Calculated properties

1. hexagonal EuNi$_{2}$Pt$_{3}$H$_{3}$ in P6mm: r²SCAN calculated density 12.98 g/cm³, cohesive energy per atom 4.31 eV per atom, DOS at E$_{F}$ 0.75 per eV per atom
2. triclinic copper(II) oxysulfate (Cu$_{2}$O(SO$_{4}$)) in P-1: r2SCAN+rVV10 enthalpy of formation -1.12 eV per atom [observed: Cu2O(SO4) (C2/m): formation enthalpy = -917 kJ/mol (powder, 298.15 K, HCl solution calorimetry)]